r2SCAN0 run on B3 BeS, +1.5% [111] uniaxial strain finished: computed minimum direct energy gap = 7.681 eV
revTPSS run on CaH2 (space group Fm-3m) finished: computed minimum direct energy gap = 3.608 eV
PBE0@PBE run on rocksalt CaS (space group No. 225), +1.6% biaxial strain parallel to (111) finished: computed minimum direct energy gap = 5.078 eV; vs experiment: unstrained CaS (NaCl structure, Fm-3m): smallest direct gap = 5.34 eV (2 K, at X)
HSE06@PBE run on SrFBr (space group P4/nmm), on the lattice of SrFCl finished: computed minimum direct energy gap = 6.155 eV
GW (G₀W₀@PBEsol) run on perovskite KMgF₃ (space group No. 221) finished: computed minimum direct energy gap = 11.74 eV
HSE06@PBE run on ZnGeN₂ (space group No. 166) finished: computed minimum direct energy gap = 2.109 eV; vs experiment: ZnGeN2 (Pna21): band gap = 3.2 eV (powder, diffuse reflectance at room temperature)
GW (G₀W₀@PBE) run on zinc-blende GaAs (space group F-43m), at 2 GPa finished: computed minimum direct energy gap = 1.233 eV; vs experiment: GaAs (F-43m) at ambient pressure: band gap = 1.42 eV (296 K, photoluminescence peak)
r2SCAN+SOC run on cadmium telluride CdTe finished: computed minimum direct energy gap = 0.891 eV; vs experiment: band gap = 1.5 eV (zinc blende)
HSE06@PBE run on wurtzite BeO (space group P63mc), -1% biaxial strain in the (0001) plane finished: computed minimum direct energy gap = 9.695 eV; vs experiment: unstrained BeO (wurtzite, P63mc): band gap = 10.6 eV
GW (G₀W₀@PBE) run on wurtzite ZnO (space group P63mc) finished: computed minimum direct energy gap = 1.838 eV; vs experiment: band gap = 3.4 eV (0 K)
HSE06+D3(BJ) run on aluminum nitride AlN, ε_biax = +1% in the (101̄0) plane, all other strains zero finished: computed minimum direct energy gap = 5.375 eV; vs experiment: unstrained AlN (P63mc): band gap = 6.28 eV
HSE06@PBE run on potassium gold fluoride KAuF₄ (space group No. 140) finished: computed minimum direct energy gap = 4.589 eV